Calculated properties

| formula | symmetry | theory | remark | result | measured |
|---|---|---|---|---|---|
| In2BN3 | Cmc2_1 | PET-OMAD-S+D3(BJ) (machine-learned potential) | - | Hill-averaged shear modulus GH 94.80 GPa; polycrystalline Young's modulus (Hill) 244.5 GPa; Hill-averaged Poisson ratio 0.290; isotropic aggregate VP 6.754 km s⁻¹; shear sound speed (polycrystalline) 3.676 km s⁻¹; Debye temperature derived from elastic moduli 546.6 K | - |
| zinc-blende GaN | - | GFN1-xTB (tight binding) | - | Hill-averaged shear modulus GH 54.47 GPa; polycrystalline Young's modulus (Hill) 137.7 GPa; elastic stiffness coefficient c11 147.4 GPa; elastic stiffness coefficient c12 72.32 GPa; elastic stiffness coefficient c44 69.88 GPa; Hill-averaged Poisson ratio 0.264 | C11 285 GPa (4.7 K, picosecond acoustics); GaN (F-43m): Young's modulus 293 GPa (film, Berkovich nanoindentation), C12 149 GPa (film, 515 nm, 295 K, surface Brillouin scattering), C44 157.7 GPa (film, 515 nm, 295 K, surface Brillouin scattering); GaN (P63mc): shear modulus 123 GPa (isotropic average of measured elastic constants), Poisson's ratio 0.255 (isotropic average of measured elastic constants) |
| rock-salt LaAs | Fm-3m | PBEsol | - | Hill-averaged shear modulus GH 42.27 GPa; polycrystalline Young's modulus (Hill) 105.9 GPa; elastic stiffness coefficient c11 169.6 GPa; elastic stiffness coefficient c12 22.30 GPa; elastic stiffness coefficient c44 28.64 GPa | - |
| Hf2NbCr2N5 | R3m | MACE-MPA-0 (machine-learned potential) | - | Hill-averaged shear modulus GH 109.8 GPa; polycrystalline Young's modulus (Hill) 286.2 GPa; elastic stiffness coefficient c11 397.9 GPa; elastic stiffness coefficient c12 183.0 GPa; elastic stiffness coefficient c13 174.6 GPa; elastic stiffness coefficient c33 330.1 GPa | - |
| CaTe2 | Pa-3 | PBE | - | Hill-averaged shear modulus GH 9.97 GPa; polycrystalline Young's modulus (Hill) 26.83 GPa; elastic stiffness coefficient c11 47.20 GPa; elastic stiffness coefficient c12 19.82 GPa; elastic stiffness coefficient c44 8.05 GPa | - |
| FeCoB2 | Pmn2_1 | PET-OMat-S (machine-learned potential) | - | Hill-averaged shear modulus GH 139.8 GPa; polycrystalline Young's modulus (Hill) 358.7 GPa; Hill-averaged Poisson ratio 0.282; isotropic aggregate VP 8.003 km s⁻¹; shear sound speed (polycrystalline) 4.406 km s⁻¹; Debye temperature derived from elastic moduli 735.3 K | - |
| Hf3Ge3N8 | R3 | PET-OMat-S (machine-learned potential) | doubtful: the cell is unstable against strain in DFT | Hill-averaged shear modulus GH 27.73 GPa; polycrystalline Young's modulus (Hill) 78.30 GPa; elastic stiffness coefficient c11 178.5 GPa; elastic stiffness coefficient c12 104.4 GPa; elastic stiffness coefficient c13 143.8 GPa; elastic stiffness coefficient c33 255.0 GPa | - |
| Fe2Co4InAl | R-3m | MACE-MPA-0 (machine-learned potential) | - | Hill-averaged shear modulus GH 81.44 GPa; polycrystalline Young's modulus (Hill) 213.8 GPa; elastic stiffness coefficient c11 337.2 GPa; elastic stiffness coefficient c12 133.8 GPa; elastic stiffness coefficient c13 111.2 GPa; elastic stiffness coefficient c33 325.6 GPa | - |